crystal; symmetry; method; remark; result; experiment
orthorhombic YFeO3; Pnma, no. 62; HSE06 hybrid DFT; -; "lattice constant a 5.582 Å; lattice constant b 7.609 Å; lattice constant c 5.273 Å"; a = 5.603, b = 7.641, c = 5.296 Å (powder XRD, on the paper's own axes)
h-HoMnO3; -; SCAN; 4f moments left out; spin moment of Mn 3.13 μB; ordered moment 3.5 μB (hexagonal, for Mn, 4.2 K)